Crystal & Space group & Case & Method & Cell volume per atom [Å³/atom] & experiment \\
\hline
FeB2 & P6/mmm & +2.4% axial strain in the [0001] direction & CHGNet 0.3.0 (machine-learned potential) & 7.4 & unstrained FeB2 (P6/mmm): volume 8.12 Å³/atom (diffraction) \\